DFT results

Within HSE06@PBE, monoclinic Be3CdO4 [Pm] (+3% (001) biaxial strain, out-of-plane dimension fixed) is found to have a calculated minimum direct band gap of 3.306 eV. Cs2Ca2Cl5Br [Cmmm] was studied in PBEsol, where its calculated minimum direct band gap equals 5.034 eV. Within HSE06@PBE, HfZrSe4 [C2/m] (+0.5% biaxial strain in the (100) plane) (remark: doubtful: the step to a band edge, which was taken from another method's bands, may not hold here) is found to have a calculated minimum direct band gap of 0.979 eV. Within HSE06@PBE, alpha-Li3Sb (fixed Li3Bi cell) is found to have a calculated minimum direct band gap of 2.318 eV. Experiment gives Li3Sb (Fm-3m) a smallest direct gap of 3.1 eV (film, optical). Within HSE06@PBE, GaAl2N3 [Cm] (Cm order with 44% unlike pairs) is found to have a calculated minimum direct band gap of 4.681 eV. When GaAl2N3 (alloy, P63mc) is measured, the band gap is 4.87 eV (film, optical transmittance and reflectance). Zn4SnSiO8 [I-4] was studied in HSE06@PBE, where its calculated minimum direct band gap equals 3.637 eV. monoclinic GeN8Si5 [Pm] was studied in PBE0, where its calculated minimum direct band gap equals 6.554 eV. monoclinic MgO8Zn7 [Pm] (-1.5% uniaxial deformation along [001]) was studied in WC, where its calculated minimum direct band gap equals 1.063 eV. monoclinic AlGa3Se6 [Cm] was studied in HSE06@PBE, where its calculated minimum direct band gap equals 1.270 eV. Ta3VO10 [Amm2] was studied in PBEsol0, where its calculated minimum direct band gap equals 3.983 eV. orthorhombic AsGaIn3PSb2 [Pmm2] (-3% uniaxial deformation along [001]) was studied in PBEsol0, where its calculated minimum direct band gap equals 0.924 eV. Within HSE06@PBE, trigonal CdSSeZn [P3m1] (ε_biax = +3% in the (11-20) plane) is found to have a calculated minimum direct band gap of 1.281 eV. In experiments on Cd0.5Zn0.5S0.5Se0.5 (wurtzite, P63mc), the band gap is 2.45 eV (film, 300 K, optical transmission). orthorhombic O8TiZr3 [C222] was studied in PBEsol, where its calculated minimum direct band gap equals 2.881 eV. orthorhombic AlAsInP [Pmm2] (ε_biax = +1.2% in the (001) plane) was studied in PBE, where its calculated minimum direct band gap equals 0.845 eV. Within PBE0@PBE, h-BN [P63/mmc] (ε_biax = -2.4% in the (0001) plane) is found to have a calculated minimum direct band gap of 5.766 eV. Experimentally, BN (hexagonal (layered), P63/mmc) has a smallest direct gap of 6.42 eV (film, 300 K, photocurrent excitation spectroscopy). Within optB88-vdW, orthorhombic Mo3Te8W [Imm2] is found to have a calculated minimum direct band gap of 0.858 eV. tetragonal HfO2 [P42/nmc] (+0.5% uniaxial deformation along [001]) was studied in GLLB-SC, where its calculated minimum direct band gap equals 7.884 eV. When unstrained HfO2 (phase not stated) is measured, the smallest direct gap is 5.9 eV. Within HSE06@PBE, monoclinic AlGaN2 [Cm] (ε_biax = +2.4% in the (001) plane) is found to have a calculated minimum direct band gap of 3.683 eV. Within HSE06, rhombohedral C5Si4Sn [R3m] (ε_biax = -1.5% in the (0001) plane) is found to have a calculated minimum direct band gap of 3.247 eV. tetragonal CdO9Sn3Sr2 [P4/mmm] (at a pressure of 4.5 GPa) was studied in PBE, where its calculated minimum direct band gap equals 1.596 eV. WZ AlAs was studied in WC, where its calculated minimum direct band gap equals 1.618 eV. In experiments on AlAs (F-43m), the smallest direct gap is 3.13 eV (Gamma-Gamma). rhombohedral GaN2Sc [R-3m] (fixed ScInN2 cell) was studied in PBE, where its calculated minimum direct band gap equals 1.527 eV. A two-dimensional crystal of F6SnZr (biaxial in-plane strain ε = -1%) was studied in PBE, where its calculated minimum direct band gap equals 4.911 eV. Within PW91, cubic perovskite O3PbSn is found to have a calculated minimum direct band gap of 1.396 eV. In the lab, O3PbSn (Fd-3m) shows a band gap of 2.8 eV (powder, UV-vis diffuse reflectance). rhombohedral AsCsF6 [R-3] (fixed CsSbF6 cell) was studied in PBE (remark: doubtful), where its calculated minimum direct band gap equals 4.814 eV. cubic Rb2Se was studied in WC, where its calculated minimum direct band gap equals 2.444 eV. calcite-type CNiO3 (+1% (0001) biaxial strain, out-of-plane dimension fixed) was studied in WC, where its calculated minimum direct band gap equals 1.533 eV. Within LDA, monoclinic As3PS12Zr2 [Pm] (shear strain of +2.25% between the [001] and [010] directions) is found to have a calculated minimum direct band gap of 0.975 eV. monoclinic HgS4Zn3 [Pm] (at a pressure of 3 GPa) was studied in PBE0@PBE, where its calculated minimum direct band gap equals 3.099 eV. Within GLLB-SC, CdZnTe2 [R3m] (+3.38% shear strain between [1-100] and [11-20]) is found to have a calculated minimum direct band gap of 1.310 eV. Within HSE06@PBE, monoclinic O5PTa [C2/c] (ε_biax = -2.4% in the (100) plane) is found to have a calculated minimum direct band gap of 5.652 eV. Within PBEsol, trigonal CdS4Zn3 [P3m1] is found to have a calculated minimum direct band gap of 1.513 eV. Measurements on Cd0.25Zn0.75S (alloy, P63mc) find a band gap of 3.2 eV (film, optical absorption).